Calculated properties

r2SCAN+rVV10 gives the CoSrSi(100) surface [No. 129] (9.7 Å thin film) a DOS near E_F (about ±0.2 eV) of 0.800 states/eV per atom. rVV10 gives P substituting for Se in 1T-VSe2 [P-3m1] (1 in 18) a substitutional energy of 0.86 eV. HSE06 predicts that lithium gallium disulfide [No. 122] has an atomic volume of 20.0 A^3/atom. Experimentally, LiGaS2 (Pna21) has a volume of 20.01 Å³/atom (diffraction). HSE03 gives a W atom occupying a Cr lattice site (WCr) in CrMo7 [No. 166] (substituted fraction x = 1/4) a DOS near E_F (about ±0.4 eV) of 0.519 states/eV per atom. PBEsol gives the Ga2InAsSb2(010) surface [No. 8] (8.6 Å thin film) an EA of 3.93 eV. r2SCAN predicts that the (0001) surface of TaMo6 [R-3m] (19.1 Å film) has a workfunction of 4.05 eV. r2SCAN gives a neutral Au-on-Cu antisite (AuCu) in GaCu2Au6 [No. 12] (36-site supercell, all Δμ = 0 relative to the elemental phases) a defect formation energy of 0.23 eV. OFR2 predicts that a K atom occupying a Hf lattice site (KHf) in Hf2Ge [No. 140] (substituted fraction x = 1/16) (remark: doubtful: it includes the strain energy of another functional's geometry) has a substitutional energy of 5.13 eV. r2SCAN+D3(BJ) gives a sheet of Pt2S3Se [P21/m] (2 layers) a calculated band gap of 0.95 eV. PBEsol predicts that a Bi atom occupying a Sn lattice site (BiSn) in SnRh2Cr [No. 139] (substituted fraction x = 1/8) has a DOS near E_F (about ±0.4 eV) of 0.548 states/eV per atom, a spin polarization near the Fermi level of -0.40 %, a total magnetization of the cell of 0.172 μB and a max. atomic spin moment m_s of 2.770 μB. LDA predicts that a sheet of UNI [P4/nmm] (2 layers) has a total magnetic moment per atom of 0.67 Bohr magnetons per atom. r2SCAN gives AuAgIn [I4mm] a unit-cell edge length a of 3.630 Å, a lattice constant c of 8.743 Å, a mass density of 12.10 g/cm^3, an average nearest-neighbour interatomic distance of 2.894 Å and a minimum nearest-neighbour distance of 2.885 Å. HSE06 gives a H atom occupying an O lattice site (HO) in scheelite-type strontium molybdate(VI) (doped with 6.25% hydrogen) a calculated maximum bandgap in the neighbourhood of the Fermi energy of 2.920 eV, a calculated occupied-unoccupied gap of 2.258 eV and a total magnetization of the cell of 1 μB. HSE06 predicts that the AlMg3Sr4(110) surface [No. 123] (8.6 Å thin film) (remark: doubtful: it includes the strain energy of another functional's geometry) has an E_surf of 0.53 J m⁻². r2SCAN predicts that neutral interstitial Sb (Sb(i)) in Al2Ga5As6Sb [No. 160] (42-site supercell, all Δμ = 0 relative to the elemental phases) has a defect formation energy of 4.04 eV. PBEsol predicts that the (100) surface of ScZr2Ni2 [P4/mbm] (10.9 Å film) has a calculated band gap of 0.00 eV. TM gives a neutral missing Co atom (VCo) in Co3Si [No. 221] (32-atom host supercell, Co-rich regime) (remark: doubtful: it includes the strain energy of another functional's geometry) a defect formation energy of 1.74 eV. r2SCAN+SOC gives a neutral Nb interstitial in Nb5Ga2Sb [I4/mcm] (32-atom cell) a DOS near E_F (about ±0.4 eV) of 0.440 states/eV per atom. PBEsol gives a Sn atom occupying a Pb lattice site (SnPb) in Pb6YSr [No. 225] (substituted fraction x = 1/24) a substitutional energy of -0.13 eV. HISS predicts that a Li atom occupying a Cu lattice site (LiCu) in chalcopyrite copper aluminium disulphide [No. 122] (substituted fraction x = 1/10) has a calculated maximum bandgap in the neighbourhood of the Fermi energy of 3.722 eV and a calculated occupied-unoccupied gap of 3.722 eV. In the lab, CuAlS2 (I-42d) shows a band gap of 3.55 eV (as the free exciton's energy, at 10 or 77 K, by photoluminescence, on a single crystal). HSE06 gives Ba6GaBiSb [P-6] a calculated band gap of 0.00 eV. GW (G0W0@r2SCAN) predicts that the potassium lanthanum sulfide(11-20) surface [No. 166] (8.5 Å thin film) has a calculated band gap of 4.87 eV. As measured, KLaS2 (R-3m) has a band gap of 3.82 eV (doped, band edge in photoluminescence excitation). AM05 gives a Te atom occupying an As lattice site (TeAs) (site 2 of 2) in Ga3As2Sb [No. 157] (substituted fraction x = 1/12) a calculated occupied-unoccupied gap of 0.000 eV. r2SCAN+D3(BJ) gives an Ag atom occupying a Pd lattice site (AgPd) in Pd4Sc5Si6 [No. 71] (doped with 25% silver) (remark: doubtful: the average over energy may be far from the value at the Fermi level itself, and can even change the other way) a DOS near E_F (about ±0.4 eV) of 0.318 states/eV per atom. r2SCAN+SOC gives a neutral missing Hg atom (VHg) in HgMgTe2 [No. 115] (32-site supercell, all Δμ = 0 relative to the elemental phases) (remark: doubtful) a defect formation energy of 2.00 eV. MACE-MPA-0 (machine-learned potential) gives orthorhombic strontium tin oxide [No. 62] a heat of formation of -2.38 eV per atom. PBEsol+DMFT gives Al3Co [No. 164] a largest paramagnetic-state d-shell local moment at long times of 0.341 μB and a largest instantaneous d-electron local moment of 1.387 μB. WC predicts that HgCdTe2 [No. 31] (remark: doubtful: it includes the strain energy of another functional's geometry) has an alloy formation enthalpy from the P42/mnm parent compounds CdTe and HgTe of 4.368 meV per atom. HSE06 gives a (001) film of CsNaZnS2 (about 8 Å thick (on the ordered crystal's own axes), with Se for the outermost S) a calculated E_g^dir of 2.894 eV. r2SCAN predicts that the CoRuZrSc(110) surface [No. 99] (6.7 Å thin film) (remark: doubtful) has a workfunction of 4.25 eV. r2SCAN predicts that PtSr2Ba3 [No. 71] has a calculated band gap of 0.00 eV. HSE06 predicts that the InCuAgY(110) surface [No. 216] (7.1 Å thin film) has a calculated band gap of 0.00 eV.